{"formula": "Ga4Te2SeS", "sg": "R3m", "xc": "DFT-LDA", "heat of formation [eV/atom]": -0.4}
{"formula": "BaLaBS4", "sg": "C2/m", "xc": "WC", "electron band mass [m_e]": 0.80}
{"formula": "Ti2TaSb", "sg": "P4/mmm", "xc": "MACE-MPA-0 (machine-learned potential)", "remark": "without LO-TO splitting", "highest phonon wavenumber at q = 0 (without LO–TO splitting) [cm^-1]": 181}
{"formula": "MgNb2Rh3", "sg": "P4/mmm", "xc": "BLYP+SOC", "DOS within ~0.2 eV of E_F [states/eV per atom]": 0.875}
{"formula": "PdPt2Sn4", "sg": "Cm", "xc": "SG4", "DOS within ~0.4 eV of E_F [states/eV per atom]": 0.343, "mixing enthalpy with respect to C2/m Pd3Sn4 and C2/m Pt3Sn4 [meV/atom]": -11.33}
{"formula": "InPb", "sg": "P4/mmm", "xc": "SevenNet-0 (machine-learned potential)", "heat of formation [eV/atom]": 0.0, "experiment": "InPb (alloy, Fm-3m): formation enthalpy = 2.594 kJ/mol (315 K, liquid tin solution calorimetry)"}
{"formula": "SrAgZn", "sg": "P4/nmm", "xc": "optB88-vdW", "computed bandgap [eV]": 0.0}
{"formula": "LuSc2AlN4", "sg": "R3m", "xc": "r2SCAN meta-GGA", "heat of formation [eV/atom]": -1.9}
{"formula": "HfPt3S8", "sg": "P-3m1", "case": "(0001) plane strained biaxially by -1.5%", "xc": "optB88-vdW", "computed bandgap [eV]": 0.4}
{"formula": "RbIrF6", "sg": "R-3m", "case": "on the lattice of KIrF6", "xc": "DFT (PBEsol)", "minimum optical phonon frequency ω_min at the Γ point (imaginary modes negative) [cm^-1]": -40.56}
{"formula": "SiC", "sg": "P3m1", "case": "+3% biaxial strain in the (11-20) plane", "xc": "WC", "minimum optical phonon frequency ω_min at the Γ point (imaginary modes negative) [cm^-1]": 160.1}
{"formula": "Mg2SSe", "sg": "R-3m", "case": "(0001) plane strained biaxially by -0.5%", "xc": "DFT (PBEsol)", "computed bandgap [eV]": 1.9}
{"formula": "HfTiTe4", "sg": "Imm2", "xc": "r2SCAN meta-GGA", "heat of formation [eV/atom]": -0.7}
{"formula": "SrAuSn3", "sg": "I4mm", "xc": "DFT (PBEsol)", "average volume per atom [Å³ per atom]": 27}
{"formula": "LaAgOSe", "sg": "P4/nmm", "case": "uniaxial ε_[001] = +2%, ε_⊥ = 0", "xc": "DFT (PBEsol)", "remark": "doubtful", "ε_∞ (isotropic average)": 7.851, "orientationally averaged refractive index in the long-wavelength limit": 2.802}
{"formula": "CuAgZnSiSTe3", "sg": "P1", "xc": "DFT (PBEsol)", "minimum optical phonon frequency ω_min at the Γ point (imaginary modes negative) [cm^-1]": 41.08}
{"formula": "BaCu2In", "sg": "R-3m", "case": "keeping the BaPt2In lattice", "xc": "DFT (PBEsol)", "basal-plane resistivity due to electron-phonon scattering at 300 K [μΩ cm]": 23.98, "c-axis ρ_e-ph at 300 K [μΩ cm]": 87.41, "electron-phonon coupling strength λ": 0.565, "300 K electron mean free path [nm]": 4.881}
{"formula": "Li4In3Ga", "sg": "P4/mmm", "xc": "DFT (PBEsol)", "heat of formation [eV/atom]": -0.3}
{"formula": "La2Ge2Se", "sg": "R-3m", "case": "shear strain of +2.25% between the [0001] and [11-20] directions", "xc": "r2SCAN+SOC", "DOS within ~0.2 eV of E_F [states/eV per atom]": 0.350}
{"formula": "half-Heusler ZrIrAs", "xc": "RPA@r2SCAN", "heat of formation [eV/atom]": -1.0}
{"formula": "Mg2Cd3S4Se", "sg": "R3m", "case": "+1.5% biaxial (10-10) strain at constant perpendicular cell length", "xc": "r2SCAN meta-GGA", "E_strain [meV/atom]": 4.470, "mean biaxial stress (tension positive) [GPa]": 1.853}
{"formula": "Mo2Ru3Al", "sg": "P4/mmm", "xc": "mBEEF", "heat of formation [eV/atom]": -0.2}
{"formula": "KBiSeTe", "sg": "R3m", "xc": "DFT (PBEsol)", "single-crystal elastic constant C33 [GPa]": 46.53, "single-crystal elastic constant C44 [GPa]": 19.95, "polycrystalline Poisson's ratio ν (Hill average)": 0.262, "v_L (polycrystal) [km/s]": 3.081, "transverse sound velocity v_t of the polycrystalline aggregate [km/s]": 1.750, "Debye temperature from elastic constants [K]": 180.9}
{"formula": "SnTe", "sg": "R-3m", "case": "keeping the PtTe lattice", "xc": "r2SCAN+rVV10", "DOS within ~0.2 eV of E_F [states/eV per atom]": 0.188, "Fermi velocity averaged over the Fermi surface [10⁵ m/s]": 7.950}